Computed values

## Y2Ti2Si3 (space group Pnma)
DFT (r2SCAN) results
density: 4.43 g/cm³
energy above competing phases: 29 meV/atom
cohesive energy: 5.33 eV/atom
states at Fermi level: 0.59 per eV per atom

## WAlO₄ (space group P2₁/m)
r2SCAN+U results
volume: 11.6 Å³/atom
experimental value: WAlO4 (C2/m): volume = 9.78 Å³/atom (diffraction)

## YGeO3 (space group P41212), no spin
DFT (r2SCAN) results
density: 5.10 g/cm³
cohesive energy: 6.08 eV/atom

## Ni3RuSb3 (space group Cmcm)
r2SCAN+rVV10 results
density: 9.28 g/cm³
energy above competing phases: 43 meV/atom
cohesive energy: 4.45 eV/atom
states at Fermi level: 0.52 per eV per atom

## TeSeO (space group P2₁)
r2SCAN+rVV10 results
formation energy: -0.54 eV/atom

## Ga₂InLaO₆ (space group Pbca)
DFT (r2SCAN) results
formation energy: -2.47 eV/atom

## Os₈ReMo (space group Amm2)
DFT (r2SCAN) results
bulk modulus: 407 GPa

## GaSi₅ (space group P-3m1)
DFT (r2SCAN) results
magnetic moment: 0.00 μB/atom

## Cu₅BO₃Se (space group P2₁/c)
r2SCAN+rVV10 results
volume: 13.3 Å³/atom

## HfMnCu₂S₄ (space group P2₁/c)
r2SCAN+rVV10 results
largest atomic moment: 4.21 μB
magnetisation: 0.00 T
lead of parallel spins over the best other order: -37 meV per magnetic atom

## TaNF₂ (space group Pmc2₁)
r2SCAN+rVV10 results
density: 6.23 g/cm³
energy above competing phases: 134 meV/atom
cohesive energy: 6.21 eV/atom

## TiHfSbSe₆ (space group C2/m)
r2SCAN+rVV10 results
magnetic moment: 0.00 μB/atom